Computed values

B2 Fe1 Ir1 O6 (space group No. 148) by r²SCAN+U -> largest atom-resolved magnetic moment 4.02 μ_B, magnetization 0.00 T, energy gain of the FM state over the most stable alternative spin configuration -4 meV per magnetic atom
Co2 Na1 O6 Sb1 (space group No. 43), no spin by r²SCAN+U -> calculated minimum vertical gap between the valence and conduction bands 1.98 eV
Cl4 S1 W1 (space group No. 2) by GGA-PBE -> atomic volume 38.1 Å³ per atom [experiment: Cl4 S1 W1 (P21/c): volume = 25.92 Å³/atom (diffraction)]
Bi2 Cl3 O4 Tl3 (space group No. 123) by HSE -> calculated energy gap 2.44 eV
Cs2TlCuF6 (space group Fm-3m) by r²SCAN -> calculated minimum vertical gap between the valence and conduction bands 0.78 eV
S6 Sc1 Tl1 Zr1 (space group No. 12) by r²SCAN+rVV10 -> magnetic moment 0.00 μ_B/atom
Sr3LaMn2O8 (space group Amm2) by r²SCAN+U -> atomic volume 13.2 Å³ per atom
Ba2 O9 Ti2 Zr3 (space group No. 123) by r²SCAN -> D$_{calc}$ 5.82 g/cm3, decomposition energy (negative if stable) 107 meV/atom, cohesive energy (E$_{coh}$) 6.72 eV/atom, density of states at the Fermi level 0.16 per eV per atom